With BLYP, we obtain for LaAu₄Al₃ (P4/mmm, tetragonal) (remark: doubtful: it includes the strain energy of another functional's geometry) an energy of formation of -0.62 eV per atom.
With HSE, we obtain for CrTe₂ (Pnnm, orthorhombic) ((001) biaxial strain, ε = +0.5%) (remark: not the ground state) a net moment of 0.00 μB per atom. Experiment gives unstrained CrTe2 (P-3m1) a saturation moment per atom of 0.5667 μB.
With PET-OMat-S (machine-learned potential), we obtain for KTlIn₂Cl₄ (P2/m, monoclinic) an energy of formation of -1.30 eV per atom.
With HSE, we obtain for GaAl₄N₅ (I4̄, tetragonal) (uniaxial [110] strain of +3%) a calculated band gap of 4.41 eV.
With PET-MAD-S 1.6+D3(BJ) (machine-learned potential), we obtain for RbBaTeF (P4/nmm) a shear modulus (Hill average) of 13.85 GPa, a Young's modulus (Hill average) of 35.67 GPa, an elastic constant C11 of 47.37 GPa, an elastic constant C12 of 11.29 GPa, an elastic constant C13 of 22.97 GPa and an elastic constant C33 of 44.80 GPa.
With GGA-PBEsol, we obtain for Mn₂CrGeS₆ (R3, rhombohedral) a net moment of 0.60 μB per atom.
Calculations on C7H5NO5 (P-1) (-0.75% biaxial strain in the (001) plane) with r²SCANh yield a calculated band gap of 3.42 eV.
With GGA-PBEsol, we obtain for HgPbSe (P3m1, trigonal) (using the HgSnSe cell parameters) a bulk modulus of 43 GPa.
With GGA-PBEsol, we obtain for YCr₄C₄ (I4/m, tetragonal) a lattice constant a of 7.726 Å, a lattice constant c of 3.157 Å, a density of 6.078 g/cm³ and a mean distance to the nearest neighbour of 1.967 Å.
With r²SCAN-L, we obtain for Ba₂Fe₂O₅ (P4/mmm, tetragonal) (remark: not the ground state) a volume of 14.0 Å³ per atom.
With r²SCAN, we obtain for Mo₂C (Pnma, orthorhombic) a volume of 12.4 Å³ per atom.
Calculations on ilmenite-type MnGeO₃ ((0001) biaxial strain, ε = -1%) with r²SCAN yield a volume of 10.3 Å³ per atom. When unstrained MnGeO3 (Pbca) is measured, the volume is 12.07 Å³/atom (diffraction).
Calculations on CuCoRhF₆ (P312, trigonal) with GGA-PBEsol (remark: doubtful: two programs disagree under PBEsol) yield an extinction coefficient at 193 nm of 1.006.
With LDA, we obtain for Ni2AgCuAl6 (P3m1) a calculated band gap of 0.00 eV.
Calculations on Cs4Ag2PAs (Amm2) (-1.6% biaxial strain in the (100) plane) with HSE yield a calculated smallest direct gap of 1.643 eV, an energy relative to the unstrained cell of 2.196 meV/atom and a mean in-plane stress, positive in tension of -0.546 GPa.
Calculations on Bi₂OS₂ (P4/nmm, tetragonal) (pressurized to 8 GPa) with HSE06+D3 yield a calculated smallest direct gap of 1.143 eV. When Bi2OS2 (P4/nmm) is measured, the optical gap is 0.99 eV (from a Tauc plot that assumes a direct transition, at an unstated temperature, by diffuse reflectance, on a powder).